First-principles data

- rhombohedral Cu2Sr8Li3Si4I2Cl3 [R-3m]: r2SCAN+rVV10 cell volume per atom 27 Å³ per atom
- Ca4Cd5O8(OH)F [P-3m1]: HSE06+D3 cell volume per atom 13 Å³ per atom
- GaTaF6 [P1]: DFT (r2SCAN) cell volume per atom 16 Å³ per atom
- trigonal As (arsenic) [P-3m1]: r2SCAN+rVV10 cell volume per atom 25 Å³ per atom [observed: As (R-3m): volume = 21.52 Å³/atom (299 K, diffraction)]
- MgZn2WO6 [R3]: DFT (r2SCAN) cell volume per atom 11 Å³ per atom
- trigonal InKSb [P-3m1]: r2SCAN+rVV10 cell volume per atom 36 Å³ per atom
- Y12MgCo35B24 [Cmmm]: DFT (r2SCAN) cell volume per atom 11 Å³ per atom
- trigonal Al4O [P3m1]: r2SCAN+rVV10 cell volume per atom 14 Å³ per atom
- tetragonal Zn2MgF6 [P4_2/mnm]: DFT (PBEsol) cell volume per atom 11 Å³ per atom
- Sc3AsTe [Pnma]: DFT (r2SCAN) cell volume per atom 22 Å³ per atom
- rhombohedral Be3W2Si [R-3m]: DFT (r2SCAN) cell volume per atom 11 Å³ per atom
- monoclinic GdNaI4 [P2/m]: hybrid DFT (HSE06) cell volume per atom 43 Å³ per atom